{"compound": "Sn4TiS4Se6", "space_group": "P3m1", "method": "MGGAC", "directionally averaged hole effective mass (harmonic mean) [m0]": 1.481}
{"compound": "rhombohedral BiCa2O6Sb", "space_group": "R-3", "method": "r2SCAN meta-GGA", "E_form [eV atom⁻¹]": -2.22}
{"compound": "rhombohedral HSi", "space_group": "R-3m", "method": "rev-vdW-DF2", "V/N [Å3/atom]": 16.0, "experiment": "HSi (P-3m1): volume 17.15 Å³/atom (diffraction)"}
{"compound": "rhombohedral Fr4Sb2Zn", "space_group": "R-3m", "method": "HISS+SOC", "lowest optical-branch frequency at the BZ center (negative for an imaginary mode) [1/cm]": 18.19}
{"compound": "rhombohedral Ge3S5Se", "space_group": "R3", "method": "HISS", "calculated lowest direct bandgap [eV]": 1.792}
{"compound": "tetragonal Cs2I4Mg", "space_group": "I4/mmm", "method": "HISS", "calculated band gap [eV]": 3.99}
{"compound": "cinnabar CdTe", "space_group": "P3121", "system": "-1.2% biaxial strain in the (10-10) plane", "method": "PET-MAD-S 1.6 (machine-learned potential)", "E_strained − E_unstrained [meV/atom]": 1.943, "average in-plane normal stress (+ tensile, − compressive) [GPa]": -0.843}
{"compound": "trigonal Al3Ga2InSb6", "space_group": "P3m1", "system": "(11-20) plane strained biaxially by +1%", "method": "GGA-PBEsol", "lowest optical-branch frequency at the BZ center (negative for an imaginary mode) [1/cm]": 27.07}